DFT results

| formula | space group | system | experiment | functional | remark | volume [Å³ per atom] |
|---|---|---|---|---|---|---|
| NbTaMn | P3m1 | - | - | MACE-MPA-0 (machine-learned potential) | - | 16 |
| Pb₈S₅SeTe₂ | P2/m | - | - | r2SCAN meta-GGA | - | 29 |
| K4CdCl6 | R-3c | +1.5% biaxial strain in the (0001) plane | unstrained K4CdCl6 (R-3c): volume = 28.19 Å³/atom (diffraction) | DFT (PBEsol) | - | 29 |
| PbSiGe₆ | I4̄ | (110) biaxial strain, ε = -1.5% | - | r2SCAN meta-GGA | - | 24 |
| Co₃Pt | Imm2 | - | - | DFT-LDA | - | 11 |
| zirconium oxide | Pbcn | - | ZrO2 (P21/c): volume = 11.73 Å³/atom (298 K, diffraction) | rigid-ion Morse (force field) | - | 13 |
| MnCl3 | R-3 | - | - | rev-vdW-DF2 | - | 22 |
| SnHfS₄ | P4̄m2 | - | - | r2SCAN meta-GGA | - | 23 |
| C10H8BrNO2S | P-1 | - | - | r2SCAN+D3(BJ) | - | 12 |
| AgRh₇ | Fm3̄m | - | - | PET-OMat-S (machine-learned potential) | - | 14 |
| Cu₃SnO₄ | Pc | - | - | MACE-MPA-0 (machine-learned potential) | doubtful: it relaxed to a cell whose proportions differ from the given one's by over 8% | 13 |
| W₅Nb₂Ta | Cmmm | - | - | PET-MAD-S 1.6 (machine-learned potential) | - | 17 |
| Hg₂Cu₄SiGeS₄Se₄ | P1 | (010) biaxial strain, ε = -2.4% | - | r2SCAN meta-GGA | - | 21 |
| GaCu₂Mn | F4̄3m | - | - | DFT-LDA | - | 12 |
| Pt₂SnS₂Se₄ | Cm | - | - | rev-vdW-DF2 | - | 22 |
| Ca₄Cs₄AsPSb₂ | Aem2 | - | - | PET-OMat-S+D3(BJ) (machine-learned potential) | - | 38 |
| HgCaGe | P6₃/mmc | - | - | r2SCAN meta-GGA | - | 24 |
| GaInAg₂Pt₄ | P4/mmm | (001) biaxial strain, ε = +2% | - | PET-MAD-S 1.6 (machine-learned potential) | - | 16 |
| fcc Xe | Fm-3m | - | - | DFT-LDA | - | 50 |
| Cr2Fe3Sn3 | Pmmm | - | - | SevenNet-0 (machine-learned potential) | - | 15 |
| Hg₂PbSSe₂ | P3m1 | - | - | r2SCAN meta-GGA | - | 25 |
| MgHg3S4 | R3m | +2% uniaxial strain along [1-100] | - | r2SCAN meta-GGA | - | 25 |
| InAlGa₄N₆ | Cmmm | -1.6% [001] uniaxial strain | - | GFN1-xTB (tight binding) | - | 11 |
| Ca4Ag4Bi3Sb | I4mm | - | - | HISS | - | 27 |